| compound | symmetry | case | expt. | theory | remark | result |
|---|---|---|---|---|---|---|
| cubic potassium cadmium fluoride | - | on the lattice of RbCdF3 | unstrained KCdF3 (Pnma): refractive index = 1.46 (at 589 nm) | r2SCAN+rVV10 | - | E_onset (α = 10 μm⁻¹) 5.869 eV; R(589 nm) 3.685 %; refractive index at 589 nm 1.475; extinction coefficient k at 589 nm 0.000; refractive index at 193 nm 1.725; extinction coefficient k at 193 nm 0.290 |
| La2Au3Al4Ge | P-4m2 | -3% uniaxial strain along [100], other dimensions held | - | hybrid DFT (HSE06) | - | density of electronic states g(E) within roughly 0.2 eV on either side of the Fermi level 0.297 states/eV per atom; strain energy Es 9.055 meV per atom; longitudinal stress in uniaxial tension (+) or compression (−) -4.960 GPa |
| Eu2BiSb2 | Immm | - | - | PET-OMat-S (machine-learned potential) | - | ΔHf -0.80 eV/atom |
| NiAg3Al3 intermetallic | No. 160 | - | - | EAM (force field) | - | bulk elastic modulus 106 GPa |
| PbCaTeO6 | No. 149 | - | - | DFT (r2SCAN) | - | electron band mass 0.42 m0 |
| aluminum tetraoxycarbide | No. 36 | +2% biaxial strain in the (001) plane | - | DFT (r2SCAN) | - | mean in-plane normal stress in the tension-positive convention 5.036 GPa |
| ZnGaSnBi3 | Imm2 | - | - | hybrid DFT (HSE06) | - | ΔHf 0.03 eV/atom |
| Ga2Mn2RhIrHf2 | No. 115 | - | - | TPSS | doubtful: it includes the strain energy of another functional's geometry | ΔHf -0.49 eV/atom |
| manganese titanium antimonide (MnTiSb2) | No. 164 | - | - | HSE12 | - | C13 45.55 GPa; C33 111.3 GPa; C44 61.61 GPa; largest local spin magnetic moment μ_spin 4.447 Bohr magnetons; Poisson's ratio νH in the Hill approximation 0.237; longitudinal wave speed cL in a polycrystal 4.419 km s⁻¹ |
| iron cobalt boride (FeCoB2) | No. 38 | +3% biaxial strain in the (100) plane | - | DFT (PBEsol) | doubtful: a reported test of magnetic order or of stability may not show what is said of it | largest local spin magnetic moment μ_spin 1.060 Bohr magnetons |
| Pd6Cu | C2/m | - | - | SG4 | - | density of electronic states g(E) within roughly 0.2 eV on either side of the Fermi level 1.623 states/eV per atom |
| Ti3V2Co3 | Immm | - | - | DFT (PBEsol) | - | ΔHf -0.30 eV/atom |
| Ba2Bi2Se7 | Imma | - | - | MACE-MPA-0 (machine-learned potential) | - | ΔHf -0.80 eV/atom |
| CaCo5 intermetallic | No. 191 | - | - | DFT (r2SCAN) | doubtful: the cells may be in different spin or electronic states, so their differences needn't come from the stated change | net spin moment 1.41 Bohr magnetons per atom |
| C8H7SbO2 | No. 4 | - | - | DFT-LDA | doubtful | direction-averaged hole mass mh (harmonic mean) 3.842 m0 |
| CdHg3Se4 | R3m | - | - | DFT (PBEsol) | - | bulk elastic modulus 52 GPa |
| CsRbOsCl4Br2 | I-4m2 | - | - | DFT (PBEsol) | - | ΔHf -1.20 eV/atom |
| CuZn2P2O8 | P-1 | -3.6% biaxial strain in the (100) plane | - | PBEsol+U | - | largest local spin magnetic moment μ_spin 0.705 Bohr magnetons |
| gamma-silicon nitride | No. 227 | +1.5% biaxial strain in the (111) plane | unstrained Si3N4 (P63/m): volume = 10.39 Å³/atom (150 K, diffraction) | TM | - | cell volume per atom 8.5 Å³/atom |
| strontium zinc tungstate | No. 225 | - | - | DFT (r2SCAN) | - | ΔHf -2.72 eV/atom |
| GeC2N2Se2 | No. 2 | - | - | DFT-LDA | - | electron band mass 0.68 m0 |
| mercury arsenide (HgAs2) | No. 33 | on the lattice of ZnAs2 | - | TASK | - | theoretical band-gap energy 1.28 eV |
| ClF5 | Cmc21 | - | - | OFR2 | - | theoretical Eg (direct) 4.104 eV |
| NaSbV4O12 | P-1 | +3% biaxial strain in the (001) plane, other dimensions held | - | vdW-DF-cx | - | theoretical band-gap energy 1.67 eV |
| C6Al2Cl10N2S4 | No. 2 | +1% uniaxial strain along [001] | - | HSE06+D3 | - | distance from sulfur to the furthest atom in its first coordination sphere 1.703 Å |
| neptunium palladium silicide (NpPd2Si2) | No. 139 | +3.6% biaxial strain in the (110) plane, other dimensions held | - | DFT (r2SCAN) | not the ground state | net spin moment 0.82 Bohr magnetons per atom |
| Au2Ca2STeF2 | No. 99 | - | - | r2SCAN+rVV10 | - | direction-averaged hole mass mh (harmonic mean) 0.736 m0 |
| copper vanadium selenide | No. 121 | - | - | DFT (PBEsol) | - | ΔHf -0.29 eV/atom |
| WNi3 intermetallic | No. 194 | - | - | PET-OMat-S (machine-learned potential) | - | ΔHf -0.02 eV/atom |
| NiAs-type MgS | P63/mmc | - | - | HISS | - | theoretical band-gap energy 5.08 eV |
| hafnium silicide (Hf3Si) | No. 59 | - | - | rSCAN | - | density of electronic states g(E) within roughly 0.2 eV on either side of the Fermi level 0.512 states/eV per atom |
| NiPtAuZn intermetallic | No. 123 | spins ferromagnetic | - | DFT (r2SCAN) | - | ΔHf -0.24 eV/atom |